Compound & Space group & System & experiment & Method & Remark & Result \\
\hline
θ-CuGa2 & P4/mmm & - & volume = 15.59 Å³/atom (diffraction) & DFT (LDA) & - & volume 14.6 Å³ per atom \\
YNi4Al & P-6m2 & +1% biaxial strain in the (10-10) plane & - & SevenNet-0 (machine-learned potential) & - & energy relative to the unstrained cell 1.951 meV/atom; mean in-plane stress, positive in tension 2.165 GPa \\
AgAl & P-6m2, no. 187 & +1.6% isotropic strain within the (0001) plane & - & EAM (force field) & doubtful: it relaxed to a cell whose proportions differ from the given one's by over 8% & energy relative to the unstrained cell 5.022 meV/atom; mean in-plane stress, positive in tension 2.804 GPa \\
Au3Cu5Sb8 & P-3m1, no. 164 & -1% isotropic strain within the (0001) plane & - & DFT-PBEsol & - & density of states within about 0.4 eV of the Fermi level 0.425 states/eV per atom; energy relative to the unstrained cell 1.903 meV/atom; mean in-plane stress, positive in tension -1.464 GPa \\
NbMoCSi & Pmm2, no. 25 & - & - & DFT-PBE & - & volume 13.8 Å³ per atom \\
TiSSe & - & sheet & - & DFT-PBEsol & - & formation energy -1.23 eV per atom \\
Si4GeC3 & P-43m & +3% biaxial strain in the (001) plane & - & DFT-PBEsol & - & volume 13.1 Å³ per atom \\
α-SnSe & Pnma & +2.25% shear strain between [001] and [100] & - & rev-vdW-DF2 & - & mean distance to the nearest neighbour 2.780 Å; shortest distance from Se to its first shell of neighbours 2.777 Å; longest distance from Se to its first shell of neighbours 2.827 Å \\
OsMnCoSi & F-43m & - & - & DFT-PBEsol & - & magnetic moment 1.00 μB per atom \\
YNbO4 & P-4m2, no. 115 & - & YNbO4 (monoclinic fergusonite, C2/c): band gap = 4.56 eV (powder, 300 K, diffuse reflectance) & DFT-PBE & - & theoretical band gap 1.70 eV \\
NaLi2CuO2 & I4mm, no. 107 & - & - & DFT-PBEsol & - & formation energy -1.40 eV per atom \\
gamma-Li3AsO4 & - & +1.5% equibiaxial strain in (001), other strain components zero & - & SevenNet-0+D3(BJ) (machine-learned potential) & - & energy relative to the unstrained cell 2.538 meV/atom; mean in-plane stress, positive in tension 2.409 GPa \\
rock-salt TiC & - & at 12 GPa & TiC (NaCl type, Fm-3m) at ambient pressure: a = 4.319 Å; TiC (cubic, Fm-3m) at ambient pressure: density = 4.92 g/cm³ (theoretical) & DFT-PBEsol & - & lattice constant a 4.235 Å; density 5.235 g/cm³; mean distance to the nearest neighbour 2.118 Å; shortest distance from C to its first shell of neighbours 2.118 Å; longest distance from C to its first shell of neighbours 2.118 Å; change in volume -4.078 % \\
ordered Mg0.5Zn0.5O & P3m1, no. 156 & P3m1 atomic arrangement with 50% mixed pairs & - & rigid-ion Morse (force field) & - & energy relative to the P3m1 order with 33% unlike pairs -0.155 meV/atom \\
Sc2AlGaO6 & R3 & +2.4% biaxial strain in the (0001) plane, other dimensions held & - & GLLB-SC & - & theoretical smallest direct gap 6.913 eV \\
tetragonal perovskite BaTiO3 & - & [001] axis strained uniaxially by -1% & - & DFT-PBE & - & mean transverse strain 0.213 % \\